First-principles data

Q: What does DFT-r2SCAN give for the (010) surface plane of sodium gold selenide (NaAuSe2) in P2_1/c (slab thickness = 4.2 Å)?
A: The electron affinity is 3.54 eV.

Q: What does DFT (LDA) give for a (10-10) slab of gallium fluoride (approx. thickness 7 Å, Br instead of the outermost F)?
A: The electron affinity is 4.41 eV.

Q: What does DFT-r2SCAN give for GaInPSb (11-20) in P3m1 (slab thickness = 6.3 Å)?
A: The electron affinity is 4.64 eV.

Q: What does N12 give for the (110) surface of MgHgTe2 in I-42d (13.7 Å film)?
A: The electron affinity is 3.79 eV.

Q: What does DFT-HSE06 give for Li3SbNi2O6 (010) in C2/m (slab thickness = 13.4 Å)?
A: The electron affinity is 2.34 eV.

Q: What does MS-PBEl give for Ba2SiO2S2 (010) in P2_1/m (slab thickness = 15.1 Å)?
A: The electron affinity is 1.57 eV.

In the lab, InSe (layered, R3m) shows an electron affinity of 4.45 eV (few layers).
Task: estimate the r2SCAN+rVV10 result for a 2D sheet of gamma-indium monoselenide in R3m (3-layer stack).
Answer: electron affinity 4.56 eV

Q: What does HISS+SOC give for Sn2Pb3S4Se (100) in I4mm (slab thickness = 6.2 Å) (remark: doubtful: the cells may differ in a second way, such as a distortion that only some of them made, so their differences needn't come from the stated change)?
A: The electron affinity is 3.93 eV.

Q: What does DFT-HSE06 give for VBaAsO6 (11-20) in P312 (slab thickness = 7.5 Å)?
A: The electron affinity is 4.80 eV.

Task: estimate the vdW-DF3-opt2 result for the (100) surface of avogadrite (KBF4) in Pnma (4.3 Å film).
Answer: electron affinity 1.80 eV

Experimentally, GaSb (zincblende, F-43m) has an electron affinity of 4.03 eV (300 K).
Task: estimate the DFT-HSE06 result for gallium antimonide (11-20) in R-3m (slab thickness = 8.7 Å).
Answer: electron affinity 4.01 eV

Q: What does DFT-HSE06 give for the (100) surface plane of calcium magnesium antimonide (CaMgSb) in I4/mmm (slab thickness = 4.4 Å)?
A: The electron affinity is 3.06 eV.

Q: What does DFT-PBEsol give for HgCd3S3Se (010) in Cm (slab thickness = 10.4 Å)?
A: The electron affinity is 4.51 eV.

Task: estimate the HSEsol result for a 2D sheet of InSbSSe2 in P3m1 (1L) (remark: doubtful).
Answer: electron affinity 4.42 eV

Q: What does r2SCAN+D3(BJ)-ATM give for Te substituting for Br in a sheet of NbS2Br2 (1 in 12) (remark: doubtful)?
A: The electron affinity is 5.01 eV.

Task: estimate the mBEEF result for a sheet of ZrSeTe in P63mc (1 layer).
Answer: electron affinity 5.03 eV

Task: estimate the DFT-HSE06 result for barium metatantalate (11-20) in P-31m (slab thickness = 5.3 Å).
Answer: electron affinity 1.48 eV

Q: What does DFT-r2SCAN give for a sheet of PtSeTe in P-3m1 (1 layer)?
A: The electron affinity is 5.01 eV.

Task: estimate the DFT (LDA) result for a 2D sheet of GaAl3In4S6Se2 (remark: doubtful).
Answer: electron affinity 4.58 eV

Q: What does DFT-r2SCAN give for Ba2Ca2SbBiS (100) in I4mm (slab thickness = 10.4 Å)?
A: The electron affinity is 1.70 eV.

Task: estimate the DFT-HSE06 result for the (11-20) surface of Al3BN2P2 in P3m1 (6.6 Å film).
Answer: electron affinity 3.19 eV

Q: What does HISS give for ordered SnSe0.25Te0.75 (110) in P2/c (slab thickness = 11.1 Å)?
A: The electron affinity is 3.61 eV.

Task: estimate the DFT-HSE06 result for SnGe3S2Se2 (11-20) in R3m (slab thickness = 7.8 Å).
Answer: electron affinity 3.82 eV

Task: estimate the r2SCAN+D3(BJ) result for the (11-20) surface plane of magnesium cadmium zinc selenide (MgCd2ZnSe4) in P3m1 (slab thickness = 10.5 Å).
Answer: electron affinity 3.91 eV